DFT (PBE) gives Al3In in Pm-3m (+0.75% biaxial strain in the (111) plane) a unit-cell parameter a of 4.259 Å, a D_calc of 4.208 g cm⁻³, a mean nearest-neighbour (NN) spacing of 2.994 Å, a d_min(In–first shell) of 2.994 Å, a first-shell In bond distance (max.) of 3.029 Å and an ε⊥ (normal to the (111) plane) of -1.002 %.
DFT (PBE) gives As2CuGaRb in P-4m2 (under an applied pressure of 8 GPa) a mean atomic volume of 23.2 Å³/atom.
RPBE gives Ni2PdPtSi4 in Pm (uniaxial [010] strain of +1.5%) a mean atomic volume of 14.1 Å³/atom.
DFT (PBEsol) gives caustic soda in R3m (shear strain of +1.5% between the [0001] and [11-20] directions) an electron band mass of 0.43 m₀.
DFT-LDA gives L21 MnNi2Si a density of electronic states g(E) within roughly 0.2 eV on either side of the Fermi level of 0.725 states/eV per atom, a Fermi-surface average of vF of 3.638 10⁵ m/s, a near-EF spin polarization of -29.10 % and a maximum local spin moment of 2.955 μ_B.
DFT (PBE) gives CuInPt2 in P4/mmm (uniaxial [100] strain of -2%) a mean atomic volume of 15.8 Å³/atom.
HSEsol predicts that AuS2Sb in P4mm has a calculated bandgap of 0.00 eV.
r2SCAN meta-GGA predicts that Cs2CdSe2O6 in R-3m (remark: doubtful: it includes the strain energy of another functional's geometry) has a formation enthalpy of -1.41 eV/atom.
Experiment gives Ag2O (Pn-3m) a band gap of 1.46 eV. DFT (PBE) gives cuprite-type disilver oxide (remark: doubtful: so small a gap may close between the k-points) a calculated bandgap of 0.05 eV.
DFT-LDA gives ordered InP0.25As0.5Sb0.25 in Pm (uniaxial [010] strain of -2%) a first-shell In bond distance (max.) of 2.764 Å and an average Poisson strain of 0.560 %.
SevenNet-0 (machine-learned potential) gives ordered InHf0.5Zr0.5Si in P-3m1 a mean atomic volume of 19.5 Å³/atom.
rev-vdW-DF2 predicts that B2NAs in C2/m (remark: doubtful: the cells may differ in a second way, such as a distortion that only some of them made, so their differences needn't come from the stated change) has a density of electronic states g(E) within roughly 0.2 eV on either side of the Fermi level of 0.138 states/eV per atom.
When unstrained BiI3 (R-3) is measured, the band gap is 1.69 eV (optical absorption). HSE06@PBE gives BiI3 in P-3 (+3.6% biaxial strain in the (0001) plane, other dimensions held) a calculated bandgap of 3.06 eV.
In experiments on Cd0.5Zn0.5Se (alloy, F-43m), the band gap is 2.1 eV (experimental value quoted from Adachi's 2009 compilation). PBE0@PBE predicts that ordered Cd0.5Zn0.5Se in P3m1 has a calculated bandgap of 2.34 eV.
LDA+SOC predicts that BGaSb2 in P3m1 has a density of electronic states g(E) within roughly 0.2 eV on either side of the Fermi level of 0.131 states/eV per atom.
PBE+D3(BJ) predicts that B5N6Sc in P-62m has a D_calc of 2.684 g cm⁻³, a mean nearest-neighbour (NN) spacing of 1.508 Å, a unit-cell parameter a of 4.624 Å, a c lattice constant of 6.116 Å and a mean distance between the scandium site and the 3 closest atoms of 1.951 Å.
PET-OMat-S (machine-learned potential) gives indium mononitride (biaxially strained by +0.75% in the (10-10) plane) a strain energy per atom of 1.151 meV/atom and a mean biaxial stress (tension positive) of 1.534 GPa.
DFT (PBEsol) predicts that ordered Hg0.5Zn0.5Se in P3m1 has a formation enthalpy of -0.40 eV/atom.
Experimentally, SnS2 (hexagonal, P-3m1) has a density of 4.5 g/cm³. PBE+D3(BJ) gives SnS2 in I4/m a unit-cell parameter a of 13.06 Å, a c lattice constant of 3.737 Å, a D_calc of 3.811 g cm⁻³, a mean nearest-neighbour (NN) spacing of 2.538 Å and a minimum distance from Sn to any other atom of 2.516 Å.
DFT-LDA predicts that AsFHg2 in R3m has a density of electronic states g(E) within roughly 0.2 eV on either side of the Fermi level of 0.205 states/eV per atom.
DFT (PBE) gives Bi2MgZr in R-3m a density of electronic states g(E) within roughly 0.2 eV on either side of the Fermi level of 0.471 states/eV per atom and a Fermi-surface average of vF of 4.752 10⁵ m/s.
PET-OMat-S (machine-learned potential) predicts that As2OsPb in R3m (under an applied pressure of 4 GPa) has a mean atomic volume of 25.2 Å³/atom.
DFT (PBE) gives SmMn2BSi in Cmcm a formation enthalpy of -0.34 eV/atom.
vdW-DF-cx gives ordered Sc0.5Al0.5N in C2/m (biaxially strained by -0.8% in the (010) plane) an electron band mass of 0.34 m₀.